DFT results

Compound, Symmetry, Case, Functional, Remark, Result, observed
AlInN2, R-3m, -, r2SCAN, doubtful: it includes the strain energy of another functional's geometry, formation energy -0.57 eV per atom, -
orthorhombic LaTiNO₂, Pmma, at p = 10 GPa, PBE, doubtful: the result may have an error that comes from the set-up or the analysis, electron effective mass 0.53 electron masses, -
cubic AgCu₂Ge, F4̄3m, at p = 6 GPa, PBEsol, -, density of states within about 0.2 eV of the Fermi level 0.220 states/eV per atom; mean Fermi velocity 10.47 10⁵ m/s, -
TiSnS3Se, P3m1, -, PET-OMAD-S+D3(BJ) (machine-learned potential), -, elastic constant C44 18.54 GPa, -
trigonal PbGe₁₅, P3m1, -, PBEsol, -, density of states within about 0.4 eV of the Fermi level 0.096 states/eV per atom, -
orthorhombic Pb₂SnTiO₆, Pmm2, -, HSE06, -, computed smallest direct gap 3.077 eV, -
monoclinic HfPtS₄, P2/m, +2% (100) biaxial strain, PET-MAD-S 1.6+D3(BJ) (machine-learned potential), -, volume 20.9 Å³ per atom, -
rhombohedral InAlO₃, R3c, +2% (0001) biaxial strain, PBEsol, -, volume 10.5 Å³ per atom, -
tetragonal HfMoSe₅, I4mm, -, r²SCAN+rVV10, doubtful: it includes the strain energy of another functional's geometry, formation energy -0.26 eV per atom, -
orthorhombic BaSrRu₂O₆, Amm2, +3% uniaxial strain parallel to [100], PBE, -, volume 13.1 Å³ per atom, -
tetragonal InSnTe₂, P4/mmm, -, vdW-DF-cx, -, density of states within about 0.2 eV of the Fermi level 0.418 states/eV per atom; mean Fermi velocity 5.941 10⁵ m/s, -
rhombohedral In₅P₃As₂, R3m, -, PET-OMat-S (machine-learned potential), -, formation energy -0.22 eV per atom, -
trigonal Ga₃NAs₂, P3m1, -, PBE, -, bulk modulus 73 GPa, -
cubic potassium telluride (K₂Te), Fm3̄m, "[001], [110] shear strain component = +5.4%", SCAN, -, energy relative to the unstrained cell 2.917 meV/atom; shear stress 0.389 GPa, -
HfZr2TiN4, Pmm2, -, MACE-MPA-0 (machine-learned potential), -, shear modulus (Hill average) 132.8 GPa; Young's modulus (Hill average) 340.9 GPa; Poisson's ratio (Hill average) 0.284; longitudinal speed of sound in a polycrystal 7.241 km/s; transverse speed of sound in a polycrystal 3.979 km/s; elastic Debye temperature 585.0 K, -
A-type yttrium oxide, P3̄m1, +1% (112̄0) biaxial strain, PBEsol, -, lattice constant a 3.656 Å; lattice constant c 5.841 Å; density 5.601 g/cm³; mean distance to the nearest neighbour 2.258 Å; shortest distance from Y to its first shell of neighbours 2.188 Å; longest distance from Y to its first shell of neighbours 2.585 Å, "unstrained Y2O3 (Ia-3): density 5.055 g/cm³ (single crystal, 207 K)"
SnSSe, P2/m, -, HSE06@PBE, -, computed band gap 1.33 eV, "SnSSe (alloy, P-3m1): band gap 1.59 eV (nanostructure, diffuse reflectance)"
4H-germanium, -, -, PBEsol, without LO-TO splitting, highest zone-center phonon 283 cm⁻¹, "Ge (diamond, Fd-3m): highest zone-centre phonon 300.7 cm⁻¹ (single crystal, 298 K, Raman scattering)"
monoclinic MnFe₃, P2/m, "[001], [010] shear strain component = +3.38%", MS2, -, magnetic moment 1.75 μB per atom, -
orthorhombic V₂GeO, Cmmm, at p = 8 GPa, PBEsol, -, longest distance from Ge to its first shell of neighbours 2.581 Å; change in volume -5.032 %, -
trigonal RuNiBi₂, P3̄m1, +0.8% (0001) biaxial strain, MACE-MPA-0 (machine-learned potential), -, volume 20.3 Å³ per atom, -
tetragonal MnPt₅Ni₆, P4/mmm, -, PBEsol, -, density of states within about 0.4 eV of the Fermi level 1.456 states/eV per atom; spin polarisation near the Fermi level -21.48 %; largest spin moment on one atom 3.319 μB, -
FeSbS2Te2, P-6m2, -, SCAN, -, density of states within about 0.2 eV of the Fermi level 0.571 states/eV per atom; spin polarisation near the Fermi level 8.98 %; largest spin moment on one atom 2.197 μB, -
monoclinic ZrTiSe₄, P2/m, +0.5% (100) biaxial strain, PBE+D3(BJ), -, lattice constant a 5.909 Å; lattice constant b 3.631 Å; lattice constant c 6.296 Å; density 5.593 g/cm³; mean distance to the nearest neighbour 2.589 Å; shortest distance from Se to its first shell of neighbours 2.573 Å, -